Simulation summary

Crystal & Symmetry & System & observed & Functional & Remark & Calculated energy gap [eV] \\
\hline
antifluorite K2O & Fm-3m & +1.6% uniaxial strain along [111], other dimensions held & - & PBE0@PBE & - & 4.02 \\
HfGe$_{2}$SiO$_{8}$ & Cmmm, no. 65 & ε_[010] = +1.2%, uniaxial & - & PBE & - & 2.36 \\
In$_{2}$NSb & R3m, no. 160 & same cell size and shape as In$_{2}$NAs & - & PBEsol & - & 0.00 \\
WSSe & - & isolated sheet & - & PBEsol & - & 1.71 \\
4H-silicon carbide & - & ε_[1-100] = +2.4%, uniaxial & unstrained SiC (4H polytype, P63mc): band gap 3.26 eV & GW (G0W0@PBE) & - & 2.90 \\
SrPbHf2O6 & P4/mmm & - & - & HSE06@PBE & - & 4.61 \\
ordered Mg$_{0.25}$Cd$_{0.25}$Zn$_{0.5}$O & Pmm2, no. 25 & ε$_{biax}$ = -1% in the (100) plane & - & HSE06@PBE & - & 2.44 \\
SbFeO$_{3}$ & R3c, no. 161 & in the ferromagnetic phase & - & PBEsol & - & 0.00 \\
germanium monotelluride (GeTe) & - & isolated sheet & - & PBE & - & 0.76 \\
ordered Sn$_{0.5}$Ge$_{0.5}$ & P6$_{3}$mc, no. 186 & - & - & B3PW91 & - & 0.42 \\
layered hexagonal aluminum nitride & - & - & AlN (wurtzite, P63mc): band gap 6.2 eV (300 K, direct) & HSE06@PBE & - & 4.67 \\
MoSSe & P-6m2, no. 187 & - & MoSSe (P3m1): optical gap 1.68 eV (film, 1 layer, photoluminescence) & HSE06@PBE & doubtful: the step to a band edge, which was taken from another method's bands, may not hold here & 0.65 \\
AlB$_{3}$N$_{2}$As$_{2}$ & Pmm2, no. 25 & at a pressure of 4 GPa & - & GW (G0W0@PBE) & - & 0.73 \\
Mo2S2SeTe & P3m1 & -3% biaxial strain in the (0001) plane, other dimensions held & - & HSE06 & - & 0.87 \\
Al3P2As & P3m1 & - & - & GW (G0W0@PBE) & - & 1.98 \\
RhNiCu & I4mm & +1% biaxial strain in the (001) plane & - & rSCAN & - & 0.00 \\